Computed values

hexagonal zirconium mononitride (space group P6_3/mmc, hexagonal) by GGA-PBEsol -> volume per atom 11.8 Å3/atom [lab value: ZrN (Fm-3m): volume 11.99 Å³/atom (diffraction)]
CuAlTi2O6 (space group R3), -0.75% biaxial strain in the (0001) plane by rigid-ion Morse (force field) -> volume per atom 9.4 Å3/atom
In2AsSb (space group C222) by GGA-PBEsol -> volume per atom 25.1 Å3/atom
monoclinic ordered Na0.5Li0.5TiO2 (space group C2/m, monoclinic) by GGA-PBEsol -> volume per atom 9.7 Å3/atom